With r²SCAN, we obtain for La3FeAl2O9 (P4/mmm) a DOS near EF (about ±0.4 eV) of 0.169 states/eV per atom and a spin polarization near EF of -55.24 %.
With PET-MAD-S 1.6 (machine-learned potential), we obtain for K2NaBiF6 (P4/mmm, #123) a formation energy per atom of -2.78 eV atom⁻¹.
With Tersoff (force field), we obtain for 27R-SiC (R3m, #160) (uniaxial [1-100] strain of +0.75%) an energy relative to the unstrained structure of 0.813 meV per atom and a uniaxial stress σ (positive in tension) of 3.356 GPa.
Calculations on In2NP (P3m1, #156) with optB88-vdW (remark: without LO-TO splitting) yield a highest optical phonon frequency at Γ of 462 1/cm.
Calculations on 9R Li (R-3m) (-1% uniaxial strain along [0001]) with GGA-PBEsol yield a lowest ω_opt(Γ) (< 0 if imaginary) of 94.35 1/cm.
With rSCAN, we obtain for Be4SeTe3 (P-4m2, #115) a hole effective mass (harmonic mean over directions) of 0.308 m_e.
Calculations on Ca2ZrTiO6 (P4/mmm, #123) with GGA-PBEsol yield a formation energy per atom of -3.18 eV atom⁻¹.
Calculations on AlCl3 (C2/m, #12) ((001) biaxial strain, ε = +1.5%) with PBE+D3(BJ) yield a theoretical smallest direct gap of 5.174 eV.
Calculations on spinel Co2SiO4 (+3% biaxial (001) strain at constant perpendicular cell length) with rigid-ion Morse (force field) yield an energy relative to the unstrained structure of 19.21 meV per atom and a mean in-plane normal stress in the tension-positive convention of 9.633 GPa.
With GGA-PBE, we obtain for ZrSi7C8 (P3m1, #156) a mass density of 3.558 g cm⁻³, a mean distance to the closest neighbouring atom of 1.916 Å, a unit-cell edge length a of 3.148 Å, a cell length c of 20.88 Å and a mean bond length between the Zr site and its 4 nearest neighbours of 2.125 Å.
With GGA-PBEsol, we obtain for Sr2TiSnO6 (Fm-3m, #225) ((001) biaxial strain, ε = -2%) an electron band mass of 2.24 m_e.
Calculations on HfNbCN (P4/mmm, #123) with PET-OMAD-S (machine-learned potential) yield a lowest ω_opt(Γ) (< 0 if imaginary) of 160.4 1/cm.
With GGA-PBE, we obtain for MgCdCo4O6 (P3m1) an average volume per atom of 12.6 Å3/atom.
Calculations on HfNb3WC5 (R3m, #160) ((0001) biaxial strain, ε = +1%) with GGA-PBEsol yield a DOS near EF (about ±0.2 eV) of 0.308 states/eV per atom, an energy relative to the unstrained structure of 4.118 meV per atom and a mean in-plane normal stress in the tension-positive convention of 5.902 GPa.
With GGA-PBEsol, we obtain for BaSb2 (P21/m) (-3% uniaxial strain along [010]) (remark: doubtful) a DOS near EF (about ±0.2 eV) of 0.136 states/eV per atom.
With GGA-PBE, we obtain for Al3AsSb2 (P3m1) (+3% uniaxial strain along [11-20]) an energy relative to the unstrained structure of 5.969 meV per atom and a uniaxial stress σ (positive in tension) of 2.228 GPa.
Calculations on Li7Mg (P-6m2, #187) ((0001) biaxial strain, ε = +1.6%) with GGA-PBEsol yield a DOS near EF (about ±0.2 eV) of 0.494 states/eV per atom.
Calculations on PbSi4C5 (R3m, #160) with SevenNet-l3i5 (machine-learned potential) yield an average volume per atom of 11.9 Å3/atom.
With PET-OMat-S (machine-learned potential), we obtain for CsKAu2 (P4/mmm, #123) a single-crystal elastic constant C44 of 6.94 GPa.
Calculations on zincblende GaN (F-43m, #216) (uniaxially strained by +2.25% along [001], zero transverse strain) with GFN1-xTB (tight binding) yield an energy relative to the unstrained structure of 2.963 meV per atom and a uniaxial stress σ (positive in tension) of 3.214 GPa.
Calculations on WMoSe4 (P-3m1, #164) with rev-vdW-DF2 yield an electron band mass of 0.57 m_e.
Calculations on WP2 (Cmc21) (+1.2% biaxial strain in the (001) plane) with GGA-PBE yield a unit-cell edge length a of 3.227 Å, a cell length b of 11.35 Å, a cell length c of 4.962 Å, a mass density of 8.986 g cm⁻³, a mean distance to the closest neighbouring atom of 2.287 Å and a shortest W–neighbor distance in the first coordination shell of 2.511 Å. Experimentally, WP2 (orthorhombic Cmc2_1, Cmc21) has a = 3.164, c = 4.98 Å (powder X-ray diffraction, on the paper's own axes). Experimentally, unstrained WP2 (MoP2 type, Cmc21) has a density of 9.17 g/cm³.
With r²SCAN, we obtain for Hf3TiO8 (Amm2) a mass density of 9.208 g cm⁻³, a mean distance to the closest neighbouring atom of 1.994 Å, a unit-cell edge length a of 3.524 Å, a cell length b of 7.031 Å, a cell length c of 10.36 Å and a mean bond length between the Ti site and its 4 nearest neighbours of 1.956 Å.
Calculations on CaB2SnO6 (R-3) (at 12 GPa) with GGA-PBEsol yield a hole effective mass (harmonic mean over directions) of 2.281 m_e.
Calculations on Cd2AgAl (F-43m, #216) with GGA-PBE (remark: doubtful: the cell is unstable against strain in DFT) yield a single-crystal elastic constant C11 of 33.38 GPa, a single-crystal elastic constant C12 of 67.43 GPa and a single-crystal elastic constant C44 of -9.09 GPa.
With GGA-PBE, we obtain for HfZrO4 (P21/m) (-1.5% biaxial strain in the (010) plane, other dimensions held) (remark: doubtful: the differences between the cells may be largely numerical noise or rounding) an electron band mass of 0.86 m_e.
Calculations on InGa2As3 (Imm2, #44) (uniaxial [001] strain of +3%) with GGA-PBE yield a longest In–X distance (X = first-shell neighbor) of 2.685 Å and a mean transverse normal strain of -0.891 %.
With DFT-LDA, we obtain for 2H-InAs (remark: without LO-TO splitting) a highest optical phonon frequency at Γ of 216 1/cm. In the lab, InAs (P63mc) shows a highest zone-centre phonon of 217.2 cm⁻¹ (nanostructure, 78 K, Raman scattering).
Calculations on Y2GaAlN4 (P2/m, #10) (same cell size and shape as Y2ScAlN4) with GGA-PBEsol (remark: without LO-TO splitting) yield a highest optical phonon frequency at Γ of 577 1/cm.
With RPBE, we obtain for CGeSi4 (P3m1) (remark: doubtful) a DOS near EF (about ±0.2 eV) of 0.090 states/eV per atom.
Calculations on Ta5ZrC3Si3 (Cm, #8) with GGA-PBE yield a DOS near EF (about ±0.4 eV) of 0.403 states/eV per atom.
Calculations on Li2La2Sn3Se10 (I4/mmm) (at 4 GPa) with GGA-PBEsol (remark: doubtful) yield a DOS near EF (about ±0.4 eV) of 0.187 states/eV per atom.